DFT results

Experimentally, the (111) surface of Cu2O (Pn-3m) has an ionisation energy of 5.78 eV ((111) face, 90 K, 6 eV laser photoemission). HSEsol predicts that the (111) surface of Cu2O (Pn-3m) (12.1 Å film) has an ionization potential of 5.70 eV. MACE-MPA-0 (machine-learned potential) gives Ge replacing In (GeIn) in ordered ScIn0.5Ga0.5O3 (R3) (1 out of 4) a substitution energy of 0.40 eV. LDA predicts that the (010) surface plane of VTaH (Fdd2) (4.5 Å slab) (remark: doubtful: it includes the strain energy of another functional's geometry) has a surface energy of 2.28 J/m². PBE predicts that the (11-20) surface plane of NbYBe2Si2 (P-3m1) (3.7 Å slab) has a work function of 4.06 eV. r²SCAN gives Sc2Pb4NbBiO12 (Pmm2) a density of 8.232 g/cm³, a mean distance to the nearest neighbour of 2.082 Å, a lattice constant a of 5.862 Å, a lattice constant b of 8.201 Å, a lattice constant c of 5.928 Å and a mean distance from Nb to its 4 nearest neighbours of 1.935 Å. WC gives LaY3P4 (I4/mmm) a density of states within about 0.4 eV of the Fermi level of 0.130 states/eV per atom. PBEsol predicts that Cd substituting for Al (next to 2 As and 2 P) in Al3P2As (Imm2) (1 in 15) has a calculated widest gap near the Fermi level of 1.175 eV and a calculated gap between filled and empty levels of 0.000 eV. rev-vdW-DF2 gives Sn replacing Al (SnAl) in AlScSe3 (P3m1) (1 out of 7) a net spin moment of the cell of 0.980 μB and a largest spin moment on one atom of 0.152 μB. r2SCAN+D3(BJ) predicts that the (010) surface of Ta2NbWMo2 (Cmm2) (9.2 Å film) (remark: doubtful) has a density of states within about 0.2 eV of the Fermi level of 0.783 states/eV per atom. PBEsol predicts that the (110) surface plane of Al3Au3Ni2 (P4mm) (11.5 Å slab) has a surface energy of 1.09 J/m². rSCAN predicts that C replacing N (CN) in Ge3N4 (I-43d) (1 out of 16) has a calculated widest gap near the Fermi level of 1.551 eV and a calculated gap between filled and empty levels of 1.551 eV. HSE06 gives Au replacing Mg (AuMg) in ordered Hg0.5Mg0.5Se (P3m1) (1 out of 9) (remark: doubtful) a net spin moment of the cell of 1 μB. PBEsol gives Ge substituting for Al in ZnAl2 (Immm) (1 in 18) a lattice constant a of 2.822 Å, a lattice constant b of 3.960 Å, a lattice constant c of 8.457 Å, a mean distance from the doped site to its 12 nearest neighbours of 2.834 Å and a change in volume per atom of 0.303 %. PBEsol predicts that the (11-20) surface of CrSe (P63/mmc) (5.5 Å film) (remark: not the ground state) has a density of states within about 0.4 eV of the Fermi level of 0.608 states/eV per atom, a spin polarisation near the Fermi level of 28.93 % and a largest spin moment on one atom of 3.217 μB. PBEsol predicts that the (100) surface of NaLiAsPN4 (I-4) (4.9 Å film) has a calculated smallest direct gap of 2.507 eV. PBE0 predicts that a neutral native Zr interstitial (Zr_i) in ordered Hf0.75Zr0.25O2 (I-42m) (supercell of 24 atoms) has a calculated widest gap near the Fermi level of 2.743 eV and a calculated gap between filled and empty levels of 1.953 eV. PBEsol predicts that the (11-20) surface plane of CuPt-ordered In0.5Al0.5P (R3m) (6.1 Å slab) (remark: doubtful: it includes the strain energy of another functional's geometry) has a surface energy of 0.85 J/m². PET-OMat-S (machine-learned potential) predicts that a neutral Sn-on-Si antisite in Mg2SnSiN4 (I-4) (32-atom cell, from the pure elements) has a formation energy of 3.70 eV. As measured, AlN (P63mc) has a band gap of 6.2 eV (2H, direct). PBE+D3 predicts that wurtzite AlN (P6_3mc) has a calculated band gap of 4.35 eV. PBE gives a (0001)-oriented slab of La (with a thickness of about 9 Å) a work function of 3.08 eV. HSE06@PBE gives TaAlO4 (C2/c) a calculated smallest direct gap of 5.330 eV. WC gives the (001) surface plane of MoPt2-type Ni2V (3.8 Å slab) a density of states within about 0.2 eV of the Fermi level of 2.037 states/eV per atom. optB86b-vdW predicts that B substituting for C (site 5 of 8) in 24R-SiC (R3m) (12.5% B) has a calculated gap between filled and empty levels of 0.000 eV. PBE predicts that Cd replacing Ga (CdGa) (site 1 of 2) in ordered Ga0.4Al0.6As0.8Sb0.2 (Cm) (1 out of 6) has a lattice constant a of 7.159 Å, a lattice constant b of 4.135 Å, a lattice constant c of 17.21 Å, a mean distance from the doped site to its 4 nearest neighbours of 2.630 Å and a change in volume per atom of 1.000 %. r²SCAN predicts that S replacing N (SN) in NiLaBN (P4/nmm) (dopant: S, 25%) has a density of states within about 0.4 eV of the Fermi level of 0.407 states/eV per atom. PBE gives a 2D form of ordered ZrSe1.5Te0.5 (Cm) (2L) a calculated band gap of 0.00 eV. SCAN gives a neutral Ti-site vacancy (VTi) in ordered Hf0.75Ti0.25N (I4/mmm) (supercell of 32 atoms) a density of states within about 0.4 eV of the Fermi level of 0.308 states/eV per atom. PBEsol predicts that the (010) surface of TiTaAl4 (Amm2) (9.7 Å film) has a density of states within about 0.2 eV of the Fermi level of 0.533 states/eV per atom. PBE gives InGa3SbP3 (R3m) a shear modulus (Hill average) of 36.92 GPa, a Young's modulus (Hill average) of 92.15 GPa, a highest zone-centre vibration of the computed cell of 317.5 cm⁻¹, an energy of mixing from In4SbP3 and Ga4SbP3 in the P-43m structure of 17.94 meV/atom, a Poisson's ratio (Hill average) of 0.248 and a Vickers hardness (empirical estimate) of 5.575 GPa. Experiment gives undoped TiBaO3 (P4mm) a band gap of 3.4 eV. PBEsol gives a neutral Ti-site vacancy (VTi) in orthorhombic perovskite TiBaO3 (supercell of 30 atoms) a calculated widest gap near the Fermi level of 2.420 eV and a calculated gap between filled and empty levels of 0.000 eV. rVV10 predicts that a sheet of Hf2ZrS2Se4 (Cm) (2 layers) has an electron affinity of 5.18 eV. r²SCAN gives a neutral Cd-site vacancy (VCd) in ordered Mg0.5CdZn0.5SO (Amm2) (supercell of 32 atoms) a calculated widest gap near the Fermi level of 1.795 eV and a calculated gap between filled and empty levels of 0.000 eV.